Computed values

According to r2SCAN meta-GGA, BaMgTl (P4/nmm) has a NN Mg–Tl separation of 3.03 angstrom and a NN Ba–Tl separation of 3.67 angstrom. At the r2SCAN meta-GGA level, HfTiIn2 (P4/mmm) shows an absorption cross section per unit volume of a small sphere in water from 400 to 700 nm of 15 μm²/μm³ and an absorption cross section per unit volume of a small sphere in water from 700 to 1350 nm of 5.6 μm²/μm³. At the r²SCAN shifted to the HSE06 gap level, Rb2CeZn3F12 (R-3m) shows a real part of the refractive index at 589 nm with the electric field perpendicular to c of 1.57 and a n (E ∥ c, λ = 589 nm) of 1.54. According to r2SCAN meta-GGA, PbTiTeO6 (P-31c) has a calculated band gap of 1.73 eV. According to r²SCAN+rVV10, BiGaCl (P-1) has a calculated band gap of 0.00 eV. According to HSE06 hybrid DFT, NH4Ti(C2O4)2·2H2O (P6422) has a calculated minimum direct band gap of 2.87 eV. At the r2SCAN meta-GGA level, FeRh4Zn2Ge (P4/mmm) shows a R(450 nm) of 56 %, a R(550 nm) of 53 %, a R(633 nm) of 54 % and a R(650 nm) of 54 %. At the r²SCAN+rVV10 level, Ba2CuAu3Sb4 (P-4m2) shows a ρλ along the worst axis of 60.6 ×10⁻¹⁶ Ω m². At the r2SCAN meta-GGA level, ScMgAg2 (Fm-3m) shows a CIELAB lightness of 77, a color coordinate a* of 4, a b* of 5 and a C* of 6. According to r2SCAN meta-GGA, GaNbS2 (P-6m2) has a Ga 4s partial density of states at the Fermi level per eV per Ga atom of 0.017, a Ga 4p partial density of states at the Fermi level per eV per Ga atom of 0.14, a Nb 4d partial density of states at the Fermi level per eV per Nb atom of 0.18 and a S 3p partial density of states at the Fermi level per eV per S atom of 0.035. At the r²SCAN+rVV10 level, α-CsPbI3 (Pm-3m) shows a formation energy of -1.14 eV atom⁻¹. Experiment gives CsPbI3 (Pnma) a formation enthalpy of -538.9 kJ/mol (solution calorimetry in DMSO). At the r²SCAN+U level, V2OF4 (C2/c) shows a magnitude of the O quadrupole coupling constant of 0.841 MHz and a highest ν_NQR(O) of 0.249 MHz.